Simulation summary

C<sub>16</sub>F<sub>8</sub>I<sub>2</sub> [P2<sub>1</sub>/c, No. 14], at 4 GPa by r2SCAN+D3(BJ) → lattice parameter a 11.73 Å, cell parameter along the b axis 4.754 Å, unit cell dimension c 12.89 Å, mass density 3.037 g/cm3, mean NN distance 1.373 Å, minimum first-shell distance around C 1.216 Å [measured: C16F8I2 (P21/c): a = 11.826, b = 5.078, c = 14.472 Å (single crystal, 123 K, single-crystal X-ray diffraction, on the paper's own axes)]
C<sub>4</sub>H<sub>8</sub>N<sub>10</sub>O<sub>8</sub> [P-1, No. 2], (001) in-plane biaxial strain of -3% by r2SCAN+D3(BJ) → lattice parameter a 5.591 Å, cell parameter along the b axis 7.079 Å, unit cell dimension c 8.585 Å, mass density 1.945 g/cm3, mean NN distance 1.196 Å, minimum first-shell distance around H 1.021 Å [measured: C4H8N10O8 (P-1): a = 5.769, b = 7.321, c = 8.406 Å (single crystal, 296 K, single-crystal X-ray diffraction, on the paper's own axes)]
Zn2SnGeN4 [Pmn21], +0.75% biaxial strain in the (010) plane by HSE06 hybrid DFT → lattice parameter a 6.532 Å, cell parameter along the b axis 5.689 Å, unit cell dimension c 5.373 Å, mass density 6.289 g/cm3, mean NN distance 1.934 Å, minimum first-shell distance around Zn 2.040 Å
Rb<sub>2</sub>ZrI<sub>3</sub>Br<sub>3</sub> [R-3m, No. 166], at 3 GPa by HSE06 hybrid DFT → lattice parameter a 7.616 Å, unit cell dimension c 36.95 Å, mass density 4.737 g/cm3, mean NN distance 2.914 Å, minimum first-shell distance around Rb 3.621 Å, longest Rb–neighbour distance in the first coordination sphere 4.609 Å
SiGe [P-4m2, No. 115] by HSE06 hybrid DFT → lattice parameter a 3.924 Å, unit cell dimension c 11.08 Å, mass density 3.921 g/cm3, mean NN distance 2.389 Å, minimum first-shell distance around Ge 2.401 Å, longest Ge–neighbour distance in the first coordination sphere 2.435 Å
AsSe [Cmc2<sub>1</sub>, No. 36], at 4.5 GPa by r2SCAN+D3(BJ) → lattice parameter a 10.92 Å, cell parameter along the b axis 4.880 Å, unit cell dimension c 9.360 Å, mass density 6.147 g/cm3, mean NN distance 2.474 Å, smallest separation between any arsenic atom and another atom 2.468 Å [measured: AsSe (monoclinic, P21/c) at ambient pressure: density 4.811 g/cm³]
Sn2Ta2SSe7 [P3m1], -0.8% biaxial strain in the (0001) plane by r2SCAN+D3(BJ) → lattice parameter a 3.619 Å, unit cell dimension c 24.93 Å, mass density 6.954 g/cm3, mean NN distance 2.620 Å, minimum first-shell distance around Se 2.617 Å, longest Se–neighbour distance in the first coordination sphere 2.658 Å
C2H4N2O2 [P21/c], at 6 GPa by HSE06+D3 → lattice parameter a 3.146 Å, cell parameter along the b axis 5.797 Å, unit cell dimension c 8.440 Å, mass density 1.993 g/cm3, mean NN distance 1.102 Å, minimum first-shell distance around H 1.044 Å [measured: C2H4N2O2 (P21/c): a = 3.493, b = 6.195, c = 8.952 Å (single crystal, 100 K, single-crystal X-ray diffraction, on the paper's own axes)]
BaCaZn2Sn2 [Imm2], at 4 GPa by r2SCAN meta-GGA → lattice parameter a 4.566 Å, cell parameter along the b axis 17.55 Å, unit cell dimension c 7.880 Å, mass density 5.738 g/cm3, mean NN distance 2.863 Å, minimum first-shell distance around Ba 3.408 Å
Ti<sub>2</sub>Ru<sub>7</sub> [Fmmm, No. 69], +1.5% uniaxial strain parallel to [001] by r2SCAN meta-GGA → lattice parameter a 4.636 Å, cell parameter along the b axis 8.972 Å, unit cell dimension c 12.65 Å, mass density 10.14 g/cm3, mean NN distance 2.511 Å, minimum first-shell distance around Ti 2.766 Å
coronene (C<sub>24</sub>H<sub>12</sub>), at 1 GPa by r2SCAN+D3(BJ) → lattice parameter a 9.727 Å, unit cell dimension c 15.39 Å, mass density 1.563 g/cm3, mean NN distance 1.193 Å, minimum first-shell distance around C 1.080 Å, longest C–neighbour distance in the first coordination sphere 1.418 Å [measured: C24H12 (P21/c): a = 10.049, c = 16.094 Å (on the paper's own axes)]
Sn<sub>5</sub>Si<sub>3</sub> [P-4m2, No. 115] by r2SCAN meta-GGA → lattice parameter a 4.322 Å, unit cell dimension c 12.38 Å, mass density 4.869 g/cm3, mean NN distance 2.625 Å, minimum first-shell distance around Sn 2.619 Å, longest Sn–neighbour distance in the first coordination sphere 2.782 Å
HfZr5Ti4Mn6 [Amm2] by DFT (PBE) → lattice parameter a 5.410 Å, cell parameter along the b axis 13.08 Å, unit cell dimension c 7.582 Å
Cd2HgSe2Te [P3m1] by r2SCAN meta-GGA → lattice parameter a 4.451 Å, unit cell dimension c 10.88 Å, mass density 6.327 g/cm3, mean NN distance 2.697 Å
Pd3Au2Ga2 [C2/m], -1% uniaxial strain along [001] by r2SCAN meta-GGA (remark: doubtful: the cells may differ in a second way, such as a distortion that only some of them made, so their differences needn't come from the stated change) → lattice parameter a 8.202 Å, cell parameter along the b axis 4.008 Å, mass density 12.55 g/cm3, mean NN distance 2.571 Å, minimum first-shell distance around Pd 2.495 Å, longest Pd–neighbour distance in the first coordination sphere 3.360 Å
LaCe<sub>2</sub>In<sub>2</sub> [Imm2, No. 44], -0.8% uniaxial strain parallel to [100] by DFT (PBEsol) → lattice parameter a 4.631 Å, cell parameter along the b axis 7.372 Å, unit cell dimension c 8.363 Å, mass density 7.547 g/cm3, mean NN distance 2.943 Å, minimum first-shell distance around La 3.201 Å
Pt<sub>3</sub>Au [Cmmm, No. 65] by r2SCAN meta-GGA → lattice parameter a 5.624 Å, cell parameter along the b axis 8.019 Å, unit cell dimension c 2.807 Å, mass density 20.52 g/cm3, mean NN distance 2.807 Å
Ni<sub>3</sub>ZnAl<sub>2</sub> [P4/mmm, No. 123] by r2SCAN meta-GGA → lattice parameter a 2.851 Å, unit cell dimension c 8.625 Å, mass density 7.000 g/cm3, mean NN distance 2.462 Å
KMg<sub>4</sub>PAs<sub>2</sub> [P4/mmm, No. 123], at 2 GPa by HSE06 hybrid DFT → lattice parameter a 4.327 Å, unit cell dimension c 9.956 Å, mass density 2.825 g/cm3, mean NN distance 2.722 Å, minimum first-shell distance around Mg 2.573 Å, longest Mg–neighbour distance in the first coordination sphere 2.698 Å
C<sub>2</sub>H<sub>6</sub>O<sub>2</sub>S [Cmcm, No. 63] by HSE06+D3 (remark: doubtful: two programs disagree under rVV10) → lattice parameter a 7.083 Å, unit cell dimension c 7.183 Å [measured: a = 7.129, b = 7.932, c = 7.177 Å (4 K, diffraction, on the paper's own axes)]
In<sub>4</sub>AlN<sub>4</sub>Sb [R3m, No. 160], (0001) in-plane biaxial strain of -2% by r2SCAN meta-GGA → lattice parameter a 3.312 Å, unit cell dimension c 54.21 Å, mass density 6.422 g/cm3, mean NN distance 2.132 Å, minimum first-shell distance around Al 1.855 Å, longest Al–neighbour distance in the first coordination sphere 1.988 Å
C<sub>18</sub>H<sub>10</sub>Cl<sub>2</sub>O<sub>2</sub>S<sub>2</sub> [P-1, No. 2], at 4.5 GPa by r2SCAN+D3(BJ) → lattice parameter a 3.498 Å, cell parameter along the b axis 8.340 Å, unit cell dimension c 10.81 Å, mass density 2.082 g/cm3, mean NN distance 1.262 Å, minimum first-shell distance around C 1.075 Å [measured: C18H10Cl2O2S2 (P-1): a = 3.861, b = 8.825, c = 11.232 Å (single crystal, 130 K, single-crystal X-ray diffraction, on the paper's own axes)]
C<sub>18</sub>H<sub>12</sub>N<sub>4</sub> [P-1, No. 2], at 2 GPa by r2SCAN+D3(BJ) → lattice parameter a 6.263 Å, cell parameter along the b axis 7.120 Å, unit cell dimension c 7.661 Å, mass density 1.493 g/cm3, mean NN distance 1.139 Å, minimum first-shell distance around C 1.079 Å [measured: C18H12N4 (P-1): a = 6.389, b = 7.608, c = 8.311 Å (single crystal, 295 K, single-crystal X-ray diffraction, on the paper's own axes)]
CSe<sub>2</sub> [P4<sub>2</sub>/mnm, No. 136], at 2 GPa by HSE06+D3 → lattice parameter a 5.206 Å, unit cell dimension c 5.856 Å, mass density 3.556 g/cm3, mean NN distance 1.681 Å, minimum first-shell distance around C 1.681 Å, longest C–neighbour distance in the first coordination sphere 1.681 Å